Simulation summary

With DFT-PBE, we obtain for NbIr3 in Pm-3m a volume per atom of 15 Å^3/atom. When it is measured, the volume is 14.75 Å³/atom (diffraction).